According to DFT-PBE, O4SSr (P21/m) has a mean atomic volume of 14.6 A^3/atom. In the lab, O4SSr (Pnma) shows a volume of 12.83 Å³/atom (diffraction).
At the DFT-HSE06 level, As2Cs2Ni (Cmcm) shows a calculated VBM–CBM gap of 1.58 eV.
According to DFT-PBE, Cs4TiS4 (P-43m) has a volumetric mass density of 3.36 g/cm³ and an atomization energy per atom of 3.55 eV per atom.
At the DFT-r2SCAN level, 2H-CsF3Ni shows a formation energy per atom of -2.59 eV per atom.
At the DFT-PBE level, KO3Re (Pm-3m) shows a net magnetization of 0.00 Bohr magnetons per atom.
According to r2SCAN+rVV10, Bi5CsTi3 (P6/mmm) has a G-modulus of 18 GPa and a Young's modulus of 46 GPa.
According to DFT-r2SCAN, LaRuSb (P213) has a calculated VBM–CBM gap of 0.00 eV.
According to DFT-r2SCAN, benitoite (BaO9Si3Ti) has a formation energy per atom of -3.20 eV per atom.